Calculated properties

r2SCAN predicts that GaAl3O6 (R-3) has a computed smallest valence-to-conduction band separation at the same k-point of 5.88 eV. In the lab, GaAl3O6 (alloy, R-3c) shows a band gap of 7.88 eV (film, XPS energy-loss onset).